First-principles data

| compound | symmetry | case | functional | result | lab value |
|---|---|---|---|---|---|
| trigonal ZnAu2LaGe2 | P-3m1 | - | r2SCAN | density 10.30 g/cm³; mean distance to the nearest neighbour 2.711 Å; lattice constant a 4.361 Å; lattice constant c 7.279 Å; mean distance from the Ge site to its 10 nearest neighbours 2.942 Å | - |
| rhombohedral Al2AgNi | R3m | - | PBEsol | volume 14.5 Å³ per atom | - |
| S | P3221 | +0.75% uniaxial strain along [0001] | HSE06+D3 | volume 27.0 Å³ per atom | unstrained S (Fddd): volume = 25.76 Å³/atom (298 K, diffraction) |
| MgZn2F6 | P-31m | - | PET-MAD-S 1.6+D3(BJ) (machine-learned potential) | volume 11.0 Å³ per atom | - |
| hexagonal Ag3Pt2La | P6/mmm | - | OFR2 | volume 19.4 Å³ per atom | - |
| tetragonal Ba2TeH2 | I4/mmm | - | AFQMC | cohesive energy 3.391 eV/atom | - |
| trigonal ordered WS1.5Te0.5 | P3m1 | +1% uniaxial strain parallel to [11-20] | B1WC | calculated band gap 1.03 eV | - |
| tetragonal AuHf | P4/nmm | - | PET-OMAD-S (machine-learned potential) | bulk modulus 144 GPa | - |
| NaO3 | P21 | -1% uniaxial strain along [001] | vdW-DF-C09 | volume 13.1 Å³ per atom | unstrained NaO3 (Imm2): volume = 13.33 Å³/atom (diffraction) |
| tetragonal RhVNb2 | P4/mmm | (001) in-plane biaxial strain of +4.5%, no out-of-plane cell relaxation | HSE06 | density of states within about 0.2 eV of the Fermi level 0.639 states/eV per atom; mean Fermi velocity 3.700 10⁵ m/s; energy relative to the unstrained cell 90.63 meV/atom; mean in-plane stress, positive in tension 18.71 GPa | - |
| Pd4GeSi | P4/mmm | - | LDA | energy of formation -0.57 eV per atom | - |
| orthorhombic SnCu2Y2 | Cmmm | - | PET-OMat-S (machine-learned potential) | volume 21.2 Å³ per atom | - |
| orthorhombic AgRhIr2 | Pmm2 | - | r2SCAN | density of states within about 0.2 eV of the Fermi level 0.994 states/eV per atom; mean Fermi velocity 3.636 10⁵ m/s; Drude plasma energy (mean over directions) 5.676 eV; resistivity times mean free path, ρλ (mean over directions) 7.364 10⁻¹⁶ Ω m² | - |
| 2Ha-TaSe2 | - | ε = +1.6% along [1-100], all other strain components zero | r²SCAN+D3(BJ) | calculated band gap 0.00 eV | unstrained TaSe2 (2H, P63/mmc): band gap = 0 eV (a metal, no gap) |
| half-Heusler IrNbGe | F-43m | - | LDA | Poisson's ratio (Hill average) 0.331; longitudinal speed of sound in a polycrystal 5.338 km/s; transverse speed of sound in a polycrystal 2.682 km/s; elastic Debye temperature 346.9 K | - |
| CuAlSnSe4 | I-4 | -1% biaxial strain in the (001) plane | HSE06 | calculated smallest direct gap 1.748 eV; energy relative to the unstrained cell 0.786 meV/atom; mean in-plane stress, positive in tension -0.502 GPa | - |